{"compound": "SrTiNi2Zn", "space_group": "Amm2", "method": "rSCAN", "density of states within about 0.2 eV of the Fermi level [states/eV per atom]": 0.773}
{"compound": "Ni6SbSe2", "space_group": "I4mm", "method": "r2SCAN", "density of states within about 0.2 eV of the Fermi level [states/eV per atom]": 0.721}
{"compound": "CdGa2As2", "space_group": "Cmmm", "method": "LDA", "remark": "doubtful", "density of states within about 0.2 eV of the Fermi level [states/eV per atom]": 0.389}
{"compound": "Ta2S5", "space_group": "Cmmm", "system": "at 3 GPa", "method": "r2SCAN", "density of states within about 0.2 eV of the Fermi level [states/eV per atom]": 0.469}
{"compound": "PdCo2", "space_group": "P6_3/mmc", "method": "PBE", "density of states within about 0.2 eV of the Fermi level [states/eV per atom]": 1.239, "spin polarisation near the Fermi level [%]": -79.68, "largest spin moment on one atom [μB]": 1.927}
{"compound": "HfNbGe2Si2", "space_group": "C2", "system": "uniaxially strained by +1% along [010]", "method": "TPSS", "density of states within about 0.2 eV of the Fermi level [states/eV per atom]": 0.291}
{"compound": "hexagonal close-packed ruthenium", "method": "PBE", "density of states within about 0.2 eV of the Fermi level [states/eV per atom]": 0.838}
{"compound": "SiNi3", "space_group": "Pm-3m", "system": "lattice parameters set to PtNi3 values", "method": "r2SCAN", "remark": "doubtful", "density of states within about 0.2 eV of the Fermi level [states/eV per atom]": 0.527, "spin polarisation near the Fermi level [%]": -36.67}
{"compound": "TiTaC2", "space_group": "Pmmn", "system": "uniaxially strained by +0.8% along [100]", "method": "LDA", "density of states within about 0.2 eV of the Fermi level [states/eV per atom]": 0.306}
{"compound": "half-Heusler MnAuSb", "system": "lattice parameters set to MnPtSb values", "method": "PBE", "density of states within about 0.2 eV of the Fermi level [states/eV per atom]": 0.474, "mean Fermi velocity [10⁵ m/s]": 4.814, "spin polarisation near the Fermi level [%]": -41.08, "largest spin moment on one atom [μB]": 3.938, "experiment": "unstrained MnAuSb (F-43m): ordered moment = 4.2 μB (for Mn)"}
{"compound": "Ge2TiSbTe5", "space_group": "P3m1", "system": "uniaxially strained by -2% along [11-20]", "method": "rev-vdW-DF2", "remark": "doubtful", "density of states within about 0.2 eV of the Fermi level [states/eV per atom]": 0.409, "spin polarisation near the Fermi level [%]": 68.00}
{"compound": "AgIn", "space_group": "P3m1", "system": "(0001) in-plane biaxial strain of +1.6%", "method": "r2SCAN", "remark": "doubtful: the k-mesh, or the interpolation on it, may be too coarse", "density of states within about 0.2 eV of the Fermi level [states/eV per atom]": 0.326}
{"compound": "GePbCSn", "space_group": "P3m1", "system": "(0001) in-plane biaxial strain of +1.5%", "method": "PBEsol", "remark": "doubtful", "density of states within about 0.2 eV of the Fermi level [states/eV per atom]": 0.239, "mean Fermi velocity [10⁵ m/s]": 3.664}
{"compound": "HfTiNb2C2N2", "space_group": "P3m1", "system": "uniaxially strained by +2% along [11-20]", "method": "r2SCAN", "density of states within about 0.2 eV of the Fermi level [states/eV per atom]": 0.196, "energy relative to the unstrained cell [meV/atom]": 6.166, "uniaxial stress, positive in tension [GPa]": 9.146}
{"compound": "LaInGa", "space_group": "P-6m2", "system": "(10-10) in-plane biaxial strain of +0.75%", "method": "PBE+D4", "density of states within about 0.2 eV of the Fermi level [states/eV per atom]": 0.552, "mean Fermi velocity [10⁵ m/s]": 4.972}
{"compound": "SRO (SrRuO3)", "space_group": "Cmcm", "method": "rSCAN", "density of states within about 0.2 eV of the Fermi level [states/eV per atom]": 0.557}
{"compound": "FeCo2Pt3Ni2", "space_group": "P4mm", "method": "RPBE", "density of states within about 0.2 eV of the Fermi level [states/eV per atom]": 1.246, "spin polarisation near the Fermi level [%]": -64.70, "largest spin moment on one atom [μB]": 2.833}
{"compound": "Pt2CoGe2", "space_group": "Amm2", "system": "at 2.5 GPa", "method": "LDA", "density of states within about 0.2 eV of the Fermi level [states/eV per atom]": 0.552}
{"compound": "fluorite-type PtGa2", "system": "(001) in-plane biaxial strain of +0.8%", "method": "vdW-DF-cx", "density of states within about 0.2 eV of the Fermi level [states/eV per atom]": 0.415, "mean Fermi velocity [10⁵ m/s]": 9.965, "energy relative to the unstrained cell [meV/atom]": 0.280, "mean in-plane stress, positive in tension [GPa]": 0.541}
{"compound": "RuNi3Ge4", "space_group": "Pm", "system": "+3.6% uniaxial strain along [001]", "method": "r2SCAN", "density of states within about 0.2 eV of the Fermi level [states/eV per atom]": 0.257}
{"compound": "VWN2", "space_group": "P6_3/mmc", "method": "vdW-DF2", "density of states within about 0.2 eV of the Fermi level [states/eV per atom]": 0.277}
{"compound": "SnPbGe2", "space_group": "P-4m2", "system": "uniaxially strained by +0.75% along [100]", "method": "PBE+D3(BJ)", "density of states within about 0.2 eV of the Fermi level [states/eV per atom]": 0.134}
{"compound": "LuSr2VO6", "space_group": "P4/mmm", "method": "PBE", "density of states within about 0.2 eV of the Fermi level [states/eV per atom]": 0.177}
{"compound": "SiSn", "space_group": "Fm-3m", "method": "PBE", "density of states within about 0.2 eV of the Fermi level [states/eV per atom]": 0.546, "mean Fermi velocity [10⁵ m/s]": 12.64}